DFT results

Measurements on GaSe (P63/mmc) find a band gap of 2.3 eV (film, 3 layers, 77 K, scanning tunnelling spectroscopy). With HSE06@PBE, we obtain for a sheet of β-GaSe in P63/mmc (1 layer) a theoretical bandgap of 2.87 eV. Measurements on Ge2SSe (alloy, Pnma) find a band gap of 1.28 eV (optical absorption). With HSE06@PBE, we obtain for Ge2SSe in Pmc21 a theoretical bandgap of 1.49 eV.